First-principles data

We ran GGA-PBE on Mg3NiGa9Si5 [P-62m] and found that its net magnetization is 0.00 Bohr magnetons per atom.
When intermetallic CoFe [No. 65] (ε_[100] = +3%, uniaxial) is calculated with GGA-PBEsol, the net magnetization is 2.17 Bohr magnetons per atom. When CoFe (Pm-3m) is measured, the net moment is 2.42 μB/atom (at room temperature, by vibrating sample magnetometry, on an annealed powder).
We ran GGA-PBEsol on CuCr$_2$Se$_4$ (copper chromium selenide) [No. 227] (ε = +1.6% along [001], all other strain components zero) and found that its net magnetization is 0.74 Bohr magnetons per atom. Experiment gives unstrained CuCr2Se4 (Fd-3m) a saturation moment per atom of 0.7157 μB (single crystal, magnetization).
We ran LAK on intermetallic MoCu$_2$Al [No. 216] and found that its net magnetization is 0.57 Bohr magnetons per atom.
We ran PBE+U on RbKFeO$_2$ (rubidium potassium iron oxide) [No. 19] and found that its net magnetization is 0.00 Bohr magnetons per atom.
We ran optB88-vdW on infinite-layer SrFeO$_2$ (AFM, alternating (100) planes) and found that its net magnetization is 0.00 Bohr magnetons per atom.
When intermetallic MnNiAl$_2$ [No. 123] is calculated with GGA-PBEsol, the net magnetization is 0.54 Bohr magnetons per atom. As measured, Ni0.5Mn0.5Al (alloy, Pm-3m) has a saturation moment per atom of 0.385 μB (4 K, vibrating sample magnetometry).
When Sm$_2$AuAgSb$_4$ (samarium gold silver antimonide) [No. 115] is calculated with GGA-PBEsol (remark: not the ground state), the net magnetization is 1.38 Bohr magnetons per atom.
When IrCo2NiAl4 [Pmmm] is calculated with GGA-PBEsol, the net magnetization is 0.07 Bohr magnetons per atom.
We ran vdW-DF2 on VCl2Br2 [Cm] (at 3 GPa) and found that its net magnetization is 0.20 Bohr magnetons per atom.
When intermetallic CoPt$_2$Ni [No. 65] (+1.5% biaxial strain parallel to (100)) is calculated with optB86b-vdW (remark: not the ground state), the net magnetization is 0.00 Bohr magnetons per atom.
When TiCrI$_6$ (titanium chromium iodide) [No. 146] is calculated with LDA+U, the net magnetization is 0.50 Bohr magnetons per atom.
We ran GGA-PBE on intermetallic MnZn [No. 221] and found that its net magnetization is 1.45 Bohr magnetons per atom.
We ran AM05 on Sr$_2$ZrRuO$_6$ (strontium zirconium ruthenium oxide) [No. 123] (at 2 gigapascals) and found that its net magnetization is 0.14 Bohr magnetons per atom.
We ran r2SCAN+rVV10 on Cu1 O6 Pb2 Te1 [No. 87] (-1% biaxial strain parallel to (001)) and found that its net magnetization is 0.10 Bohr magnetons per atom.
We ran GGA-PBE on LiFeS$_2$ (lithium iron sulfide) [No. 12] and found that its net magnetization is 0.00 Bohr magnetons per atom.